Cu<sub>9</sub>Ni<sub>2</sub>Au (space group P4/mmm), fixed Pd<sub>9</sub>Ni<sub>2</sub>Au cell by r2SCAN-L => calculated band gap 0.0 eV
Sn<sub>2</sub>Te<sub>5</sub> (space group C2/m) by DFT-r2SCAN => energy of formation -0.1 eV/atom
C18H14N2S4 (space group P21/c), +1% biaxial strain in the (100) plane by r2SCAN+D4 => volume 11 Å³/atom; vs measured: unstrained C18H14N2S4 (P21/c): volume 11.28 Å³/atom (295 K, diffraction)
ZrPt<sub>3</sub>SSe<sub>7</sub> (space group Cm) by r2SCAN+rVV10 => density 7.780 g/cm³, mean distance to the nearest neighbour 2.505 Å, lattice constant a 23.81 Å, lattice constant b 3.710 Å, lattice constant c 6.305 Å, β of the conventional cell 104.8 °
Nb<sub>3</sub>Si<sub>5</sub>C<sub>8</sub> (space group P3m1), under 9 GPa pressure by PET-OMat-S (machine-learned potential) => volume 11 Å³/atom
Co<sub>5</sub>Cu<sub>2</sub>Ag<sub>7</sub> (space group P4/mmm) by DFT-PBEsol => density of states within about 0.4 eV of the Fermi level 1.011 states/eV per atom, spin polarisation near the Fermi level -72.41 %, largest spin moment on one atom 1.761 μB
Ba<sub>3</sub>IrO<sub>6</sub> (space group C2/m), -1.2% (010) biaxial strain by DFT-PBEsol => calculated band gap 0.0 eV
CaIrGeSn (space group Cmc2<sub>1</sub>), under 2 GPa pressure by r2SCAN+SOC => density of states within about 0.2 eV of the Fermi level 0.346 states/eV per atom